At the MS-B86bl level, Ag3Sn (#25) (remark: doubtful: it relaxed to a cell whose proportions differ from the given one's by over 8%) shows an atomic volume of 18.8 Å³ per atom. Measurements on Ag3Sn (Pmmn) find a volume of 18.49 Å³/atom (diffraction).
According to r2SCAN+SOC, Ga4PAs2Sb (#160) has an atomic volume of 23.6 Å³ per atom.
According to PET-MAD-S 1.6 (machine-learned potential), Na2Li2CaP2 (#166) has an atomic volume of 19.5 Å³ per atom.
At the vdW-DF3-opt2 level, In2Al3P5 (#119) shows an atomic volume of 22.6 Å³ per atom.
At the r2SCAN+D3(BJ) level, PS (#15) (at 3 GPa) shows an atomic volume of 20.0 Å³ per atom. Measurements on PS (C2/c) at ambient pressure find a volume of 23.57 Å³/atom (diffraction).
At the PET-MAD-S 1.6 (machine-learned potential) level, Ba2RhNbO6 (#225) shows an atomic volume of 13.3 Å³ per atom.
According to LDA, V3Si2 (#127) has an atomic volume of 12.6 Å³ per atom.
According to LDA, BaIn2O4 (P6322) has an atomic volume of 18.3 Å³ per atom. As measured, BaIn2O4 (P21/c) has a volume of 14.68 Å³/atom (diffraction).
At the HSE06 level, BaCa2LaNi (#123) shows an atomic volume of 37.9 Å³ per atom.
At the PET-OMat-S (machine-learned potential) level, Cs2MoF5 (P4/mmm) (remark: not the ground state) shows an atomic volume of 24.6 Å³ per atom.
According to optPBE-vdW, Sc5TiIn2N2 (I4/mmm) has an atomic volume of 17.4 Å³ per atom.
At the PBEsol level, Hf3Pb (#63) shows an atomic volume of 21.5 Å³ per atom.
At the PET-OMat-S (machine-learned potential) level, Ni4AlAs3 (#187) shows an atomic volume of 14.2 Å³ per atom.
According to PET-OMat-S (machine-learned potential), MoSiB4 (#71) has an atomic volume of 8.7 Å³ per atom.
At the r²SCAN level, BaRh2In (#166) shows an atomic volume of 25.9 Å³ per atom.
At the PET-OMat-S (machine-learned potential) level, epsilon1-Cu3Ge (#59) (+0.75% biaxial strain in the (001) plane) shows an atomic volume of 12.8 Å³ per atom.
At the LDA level, Na2AgAuSe2 (#187) shows an atomic volume of 21.3 Å³ per atom.
According to PBEsol, CaMnRhAsP (#44) (remark: doubtful: it relaxed to a cell whose proportions differ from the given one's by over 8%) has an atomic volume of 16.0 Å³ per atom.
At the PBEsol level, Be3Hg2ZnS6 (#156) (-2.4% biaxial strain in the (0001) plane) shows an atomic volume of 17.6 Å³ per atom.
According to r²SCAN, Cs2NaCdF6 (#225) (+2.4% biaxial strain in the (001) plane) has an atomic volume of 18.3 Å³ per atom.
At the PBEsol level, AgMg2AlTe4 (#121) (at 1.5 GPa) shows an atomic volume of 30.6 Å³ per atom.
According to SevenNet-l3i5 (machine-learned potential), Mg2HfZn6 (#191) has an atomic volume of 17.0 Å³ per atom.
According to CHGNet 0.3.0 (machine-learned potential), WAs2 (C2/m) (+1% biaxial strain in the (001) plane) has an atomic volume of 17.6 Å³ per atom.
According to optB86b-vdW, BaPdRhGe2 (#119) (remark: doubtful: it relaxed to a cell whose proportions differ from the given one's by over 8%) has an atomic volume of 21.4 Å³ per atom.